DFT results

Crystal	Symmetry	Case	expt.	Method	Remark	Result
orthorhombic silver tricyanomethanide (AgC4N3)	#46	at 2 GPa	-	rev-vdW-DF2	doubtful	m_e* 3.63 m_0
monoclinic Ba3MoO6	#12	-	-	GGA-PBEsol	-	average volume per atom 16 Å³ per atom
orthorhombic Hf2TaC2N	#44	-	-	AM05	-	DOS within ~0.2 eV of E_F 0.272 states/eV per atom
orthorhombic La2Ni2Au	#65	-	-	GGA-PBEsol	-	average volume per atom 21 Å³ per atom
monoclinic HfZr2PdNi3Sb4	#6	+0.8% biaxial strain in the (001) plane	-	PET-OMat-S (machine-learned potential)	-	average volume per atom 20 Å³ per atom
triclinic AlAsSSe3	#1	-	-	QSGW	-	calculated min. direct gap 3.075 eV
tetragonal SrMg2PbGe	#107	-	-	PET-MAD-S 1.6 (machine-learned potential)	-	elastic constant C44 23.96 GPa; isotropic Poisson ratio (VRH) 0.235; v_L (polycrystal) 3.800 km/s; transverse sound velocity v_t of the polycrystalline aggregate 2.235 km/s; θ_D from the mean sound velocity 247.8 K
V4C3	R-3m	-	-	r²SCAN+SOC	-	formation enthalpy -0.6 eV atom⁻¹
orthorhombic Li2HgSiS2Se2	#40	-	-	PET-OMat-S (machine-learned potential)	-	K_0 34 GPa
orthorhombic Ga6S2OSe6	#44	-	-	GGA-PBEsol	-	m_e* 0.17 m_0
hexagonal KYbS2	#194	-	-	GGA-PBEsol	-	K_0 49 GPa
orthorhombic Ta4Au	#69	-	-	MACE-MPA-0 (machine-learned potential)	-	G_VRH 54.92 GPa; Hill-averaged Young's modulus 150.9 GPa; isotropic Poisson ratio (VRH) 0.374; v_L (polycrystal) 4.020 km/s; transverse sound velocity v_t of the polycrystalline aggregate 1.806 km/s; θ_D from the mean sound velocity 230.7 K
VMo3B4	Cmc21	Cmc21 order with 40% unlike pairs	-	GGA-PBEsol	-	formation enthalpy -0.6 eV atom⁻¹
rhombohedral ZnSb2Te	#160	-	-	PET-OMAD-S+D3(BJ) (machine-learned potential)	-	lowest optical-branch frequency at the BZ center (negative for an imaginary mode) 47.94 1/cm
orthorhombic carbon dioxide (CO2)	#62	at 2 GPa	-	HSE06+D3	-	calculated band gap 8.5 eV
In3BP3As	Amm2	-	-	r²SCAN	-	formation enthalpy -0.1 eV atom⁻¹
cubic La3PbB	#221	-	-	r²SCAN	-	average volume per atom 31 Å³ per atom
rhombohedral LuSiO	#166	-	-	r²SCAN	-	formation enthalpy -2.3 eV atom⁻¹
orthorhombic NbCo6Ti5	#65	-	-	GGA-PBEsol	-	K_0 182 GPa
rhombohedral TiTa2MoO6	#146	-	-	GGA-PBEsol	-	reflectance R at λ = 589 nm 43.36 %; index of refraction n for 589 nm light 2.968; k at 589 nm 2.283; index of refraction n for 193 nm light 2.149; k at 193 nm 0.964
monoclinic ordered Si1.5Ge0.5C	#8	+0.75% biaxial strain in the (001) plane	-	SevenNet-l3i5 (machine-learned potential)	-	average volume per atom 14 Å³ per atom
monoclinic ZrPt2S6	#12	-1% uniaxial strain along [010]	-	rev-vdW-DF2	-	E_strain 0.991 meV per atom; uniaxial stress σ (positive in tension) -1.551 GPa
trigonal MgZn5Se2Te4	#156	+2.4% biaxial strain in the (0001) plane	-	GLLB-SC	-	m_e* 0.14 m_0
orthorhombic Hf4Ir	#72	-	-	vdW-DF-cx	-	DOS within ~0.2 eV of E_F 1.162 states/eV per atom
orthorhombic In2AlBSb4	#38	-	-	GGA-PBEsol	-	reflectance R at λ = 589 nm 42.54 %; index of refraction n for 589 nm light 4.326; k at 589 nm 1.323; index of refraction n for 193 nm light 0.775; k at 193 nm 2.213
MnNi2Ga3	P4/mmm	on the lattice of MnNi2Al3	-	GGA-PBEsol	-	calculated band gap 0.0 eV
W2V2S5Te3	Pm	-2.25% biaxial strain in the (100) plane	-	r²SCAN+D3(BJ)	-	distance from vanadium to the furthest atom in its first coordination sphere 2.396 Å; lattice strain Δd/d_0 of the (100) planes 0.647 %
trigonal Sr3MgFe2O9	#164	-	-	r²SCAN	-	total magnetic moment per atom 0.0 μB per atom
orthorhombic antiperovskite Sr3SiO	-	+1.2% biaxial strain in the (001) plane	Sr3SiO (Pnma): a = 7.117, b = 10.074, c = 7.125 Å (diffraction, on the paper's own axes)	r²SCAN	-	lattice parameter a 7.238 Å; b-axis lattice constant 10.23 Å; unit-cell edge length c 7.077 Å; volumetric mass density 3.890 g cm⁻³; mean NN distance 2.698 Å; minimum first-shell distance around Si 3.196 Å
tetragonal Ba2ZrS2Te2	#139	+1.5% uniaxial strain along [001]	-	r²SCAN	-	E_strain 1.408 meV per atom; uniaxial stress σ (positive in tension) 0.989 GPa
trigonal NbV5	#164	+2% uniaxial strain along [0001], other dimensions held	-	GGA-PBEsol	-	calculated band gap 0.0 eV
triclinic AuHSe	#2	-	-	PBEsol+D3	doubtful: it includes the strain energy of another functional's geometry	formation enthalpy 0.1 eV atom⁻¹